GGA-PBEsol predicts that Rb2PtI6 (space group Fm-3m) (+3% biaxial strain in the (001) plane, other dimensions held) has an E<sub>strained</sub> − E<sub>unstrained</sub> of 4.989 meV atom⁻¹ and an average in-plane stress (σ<sub>xx</sub> + σ<sub>yy</sub>)/2 (tensile > 0) of 0.636 GPa.
In experiments on BN (hexagonal (layered), P63/mmc), the smallest direct gap is 6.42 eV (film, 300 K, photocurrent excitation spectroscopy). rev-vdW-DF2 predicts that boron nitride (space group Fmm2) (uniaxially strained by -3% along [001], zero transverse strain) has a calculated min. direct gap of 4.619 eV.
GGA-PBE predicts that ordered GaP<sub>0.5</sub>Sb<sub>0.5</sub> (space group R3m) (-1.2% (11-20) biaxial strain) has a mean atomic volume of 25 Å3/atom.
GFN1-xTB (tight binding) gives SnGeSi (space group Cm) (-0.8% (001) biaxial strain) a mean atomic volume of 26 Å3/atom.
HSEsol predicts that ordered InSb<sub>0.2</sub>As<sub>0.8</sub> (space group R3m) has a calculated VBM–CBM gap of 0.0 eV.
GGA-PBEsol gives manganese nickel nitride (space group P4/mmm) (-1% [110] uniaxial strain) a mean density of states in a window of roughly ±0.2 eV centred on E<sub>F</sub> of 0.943 states/eV per atom, a spin polarization near E<sub>F</sub> of 47.40 %, a maximum local spin moment of 2.721 μ_B and an E<sub>strained</sub> − E<sub>unstrained</sub> of 1.188 meV atom⁻¹.
GGA-PBEsol gives a sheet of VWS₂Se₂ a mean distance to the closest neighbouring atom of 2.391 angstrom, a thickness excluding van der Waals radii of 3.144 angstrom, an a of 3.214 angstrom, a unit-cell edge length b of 5.584 angstrom and an average of the 6 shortest interatomic distances from the V site of 2.408 angstrom.
GGA-PBEsol gives Au<sub>7</sub>Pd (space group Cmmm) (-2% [100] uniaxial strain) a mean density of states in a window of roughly ±0.2 eV centred on E<sub>F</sub> of 0.328 states/eV per atom and a σ<sub>uniaxial</sub> (tensile > 0) of -1.723 GPa.
rev-vdW-DF2 predicts that PbWS3Se (space group P3m1) has a formation energy of -0.2 eV per atom.
GGA-PBEsol predicts that Zn<sub>2</sub>CdMgO<sub>4</sub> (space group P3m1) (ordered P3m1 structure with 30% unlike-atom pairs) has a mean atomic volume of 13 Å3/atom.
GGA-PBEsol predicts that Zr3Fe6Sn2C (space group P-3m1) has a formation energy of 0.1 eV per atom.
PBE0@PBE predicts that ZnGeO<sub>2</sub> (space group C2/m) has a calculated VBM–CBM gap of 3.2 eV.
PET-OMAD-S (machine-learned potential) gives TaHfVC<sub>3</sub> (space group P3m1) (+1% (0001) biaxial strain) an E<sub>strained</sub> − E<sub>unstrained</sub> of 3.247 meV atom⁻¹ and an average in-plane stress (σ<sub>xx</sub> + σ<sub>yy</sub>)/2 (tensile > 0) of 4.959 GPa.
SevenNet-0 (machine-learned potential) gives ordered Sn<sub>0.25</sub>Si<sub>0.75</sub> (space group P-4m2) (+1% (110) biaxial strain) a mean atomic volume of 24 Å3/atom.
GGA-PBEsol gives δ-Al<sub>3</sub>Pd<sub>2</sub> a mean atomic volume of 16 Å3/atom.
PET-OMat-S+D3(BJ) (machine-learned potential) predicts that Zr<sub>2</sub>SrBaO<sub>6</sub> (space group P4/mmm) (+2.4% (001) biaxial strain) has a mean atomic volume of 15 Å3/atom.